Computed values

Crystal  Space group  System  Theory  Remark  Result  measured
SnFe3Hf2  P6_3/mmc, No. 194  -  PET-OMat-S (machine-learned potential)  without LO-TO splitting  highest-frequency Γ mode without LO–TO splitting 309 1/cm  -
LiK5Sb2(11-20) surface  R-3m, No. 166  film 11.9 angstroms in thickness  HSE  -  IP 3.0 eV  -
ZrPtSi2  P21/m  neutral Pt vacancy, 32-atom cell, from the pure elements  r²SCAN  -  defect formation energy 3.3 eV  -
VMgO3  Cmcm, No. 63  substitutional aluminum impurity at the magnesium site (Al_Mg), site fraction 1/6  GGA-PBEsol  doubtful: the moment doesn't fit the electron count, so bands are partly filled on this k-mesh  calculated widest band gap in the vicinity of the Fermi level 2.484 eV; calculated occupied-unoccupied gap 0.000 eV  -
MoW2Nb2(110) surface  Fmm2, No. 42  film 6.5 angstroms in thickness  r²SCAN  -  E_vac − EF 4.0 eV  -
SnV4C2Se(11-20) surface  P-6m2, No. 187  film 7.7 angstroms in thickness  rev-vdW-DF2  -  E_vac − EF 4.5 eV  -
MnTiF6  Fm-3m  O substituting for F, 1 in 24  PBEsol+DMFT  -  largest persistent d-electron local moment in the paramagnet 4.900 μB; maximum equal-time d-shell moment 4.910 μB  -
AlInIr6  P4/mmm, No. 123  substitutional gold impurity at the iridium site (AuIr) (next to 4 In and 8 Ir), site fraction 1/24  HSE  -  average DOS within approximately ±0.4 eV of the Fermi level 0.708 states/eV per atom  -
SnLiRbBr3Cl3  P1, No. 1  -  HSE  -  mixing energy relative to RbLiSnCl6 and RbLiSnBr6 in the P312 structure 0.612 meV atom⁻¹  -
Al4InP4As  R3m, No. 160  neutral indium-on-aluminum antisite defect (InAl) (site 2 of 4), 40-atom cell, μi = μi(pure element)  SevenNet-l3i5 (machine-learned potential)  -  defect formation energy 0.8 eV  -
Co3Si  I4/mcm, No. 140  substitutional germanium impurity at the silicon site (GeSi), site fraction 1/8  GAM  -  average DOS within approximately ±0.4 eV of the Fermi level 1.147 states/eV per atom; spin polarization near the Fermi level -68.49 %; net spin magnetization integrated over the cell 25.04 μB; largest local magnetic moment (spin contribution) 1.172 μB  -
rhodium monoarsenide (RhAs)  -  thin film exposing the (100) face, roughly 11 Å in thickness, outermost As sites occupied by Sb  SOGGA  -  calculated band gap 0.0 eV  -
NiHf4Si  P4/mcc, No. 124  substitutional copper impurity at the nickel site (CuNi), site fraction 1/4  SG4  -  average DOS within approximately ±0.4 eV of the Fermi level 0.949 states/eV per atom  -
InAgSbS4  Imma, No. 74  substitutional phosphorus impurity at the sulfur site (PS) (next to 1 Ag, 1 In and 2 Sb), site fraction 1/16  r²SCAN  -  substitutional energy 1.0 eV  -
WMoSe4  R3m  -  TASK  -  calculated widest band gap in the vicinity of the Fermi level 1.144 eV; calculated occupied-unoccupied gap 1.144 eV  Mo0.5W0.5Se2 (monolayer, P63/mmc): optical gap 1.57 eV (monolayer, 300 K, photoluminescence)
InCuNiHf  P-3m1, No. 164  substitutional scandium impurity at the hafnium site (ScHf), site fraction 1/8  r²SCAN  -  substitutional energy -0.3 eV  -